Calculated properties

* Ti3ZrSi3Ge [Pm]: PET-OMAD-S (machine-learned potential) (remark: without LO-TO splitting) highest zone-center phonon frequency 437 cm-1
* AgO4I [I-42m], +1% biaxial strain in the (001) plane, other dimensions held: MACE-MPA-0+D3(BJ) (machine-learned potential) (remark: without LO-TO splitting) highest zone-center phonon frequency 748 cm-1
* MoWS4, sheet: PET-MAD-S 1.6+D3(BJ) (machine-learned potential) (remark: without LO-TO splitting) highest zone-center phonon frequency 423 cm-1
* CdHg3Se4 [P-43m], -0.5% biaxial strain in the (001) plane: DFT (LDA) (remark: without LO-TO splitting) highest zone-center phonon frequency 188 cm-1
* herzenbergite (stannous sulfide), +1.2% biaxial strain in the (100) plane: rVV10 (remark: without LO-TO splitting) highest zone-center phonon frequency 270 cm-1
* CuAu-ordered Ga2SbAs [P-4m2], +0.5% biaxial strain in the (001) plane: DFT (PBE) (remark: without LO-TO splitting) highest zone-center phonon frequency 217 cm-1
* La2FeAlO6 [P4/mmm]: CHGNet 0.3.0 (machine-learned potential) (remark: without LO-TO splitting) highest zone-center phonon frequency 640 cm-1
* SnSi2C3 [Imm2]: DFT (PBEsol) (remark: without LO-TO splitting) highest zone-center phonon frequency 825 cm-1
* AuTi3C [Pm-3m]: DFT (PBE) (remark: without LO-TO splitting) highest zone-center phonon frequency 678 cm-1
* titanium monosulphide [P63/mmc], +1.5% biaxial strain in the (0001) plane: PET-OMAD-S (machine-learned potential) (remark: without LO-TO splitting) highest zone-center phonon frequency 346 cm-1
* Ni2Pd [P-3m1]: EAM (force field) (remark: without LO-TO splitting) highest zone-center phonon frequency 259 cm-1
* β-trisilicon tetranitride [P63/m], -1.5% biaxial strain in the (0001) plane: DFT (PBE) (remark: without LO-TO splitting) highest zone-center phonon frequency 1052 cm-1; vs expt.: unstrained Si3N4 (P63/m): highest zone-centre phonon = 1047 cm⁻¹ (Raman)
* AlGa3In2P6 [Cm]: GFN1-xTB (tight binding) (remark: without LO-TO splitting) highest zone-center phonon frequency 385 cm-1
* lanthanum yttriate [P3m1], +1.5% uniaxial strain along [0001]: DFT (PBEsol) (remark: without LO-TO splitting) highest zone-center phonon frequency 488 cm-1
* Pb2SSe [R-3m], -1.5% uniaxial strain along [1-100], other dimensions held: PET-MAD-S 1.6 (machine-learned potential) (remark: without LO-TO splitting) highest zone-center phonon frequency 193 cm-1
* Ge3Si [C2/m], -3% biaxial strain in the (001) plane, other dimensions held: GFN1-xTB (tight binding) (remark: without LO-TO splitting) highest zone-center phonon frequency 479 cm-1